DFT results

* Mg₂CdZnO₄ (space group Pm), biaxially strained by +2% in the (001) plane: GW (G₀W₀@PBE) calculated smallest direct gap 2.401 eV
* ordered Ge₀.₅Si₀.₅O₂ (space group C2/m), at a pressure of 6 GPa: DFT (PBEsol) calculated smallest direct gap 3.241 eV
* PbF₄ (space group I4/mmm), at a pressure of 2 GPa: HSEsol calculated smallest direct gap 3.923 eV
* wolframite-type MgWO4 (space group P2/c), -2% biaxial strain in the (010) plane: HSE06@PBE calculated smallest direct gap 5.136 eV; vs measured: unstrained MgWO4 (P2/c): band gap 4.95 eV (77 K, excitation threshold of thermally stimulated luminescence)
* ZrSe₂, ultrathin sheet, +3% in-plane uniaxial strain perpendicular to the shortest lattice vector: HSE06@PBE calculated smallest direct gap 1.926 eV
* RbSnBr₃ (space group Pm3̄m), biaxially strained by +0.5% in the (111) plane: DFT (PBE) calculated smallest direct gap 0.597 eV
* YGaAlN₃ (space group Cm), ε_[100] = +3%, uniaxial: HSE06@PBE calculated smallest direct gap 3.749 eV
* BaPbHf₂O₆ (space group P4/mmm): DFT (PBE) calculated smallest direct gap 3.576 eV
* CS2 (space group Ima2): HSE06@PBE calculated smallest direct gap 2.864 eV
* BrF3 (space group Cmc21), +1% biaxial strain in the (001) plane: HSE06@PBE calculated smallest direct gap 4.024 eV
* ideal beta-cristobalite GeO₂: HSE06@PBE calculated smallest direct gap 4.859 eV; vs measured: GeO2 (rutile, P42/mnm): band gap 4.68 eV (10 K, optical absorption)
* CdSnO3 (space group R32): DFT (PBEsol) calculated smallest direct gap 0.443 eV; vs measured: CdSnO3 (Pnma): optical gap 3.0 eV (at an unstated temperature)
* CdI2-type NiO₂, biaxially strained by -0.5% in the (0001) plane: r2SCAN meta-GGA calculated smallest direct gap 1.469 eV
* ordered Al₀.₇₅In₀.₂₅P (space group P4̄3m): B3LYP calculated smallest direct gap 3.045 eV
* In3P2As (space group P3m1): DFT (PBEsol) calculated smallest direct gap 0.148 eV
* Ga₂ScN₃ (space group P3m1), lattice fixed to that of Ga₂AlN₃: vdW-DF-cx calculated smallest direct gap 2.745 eV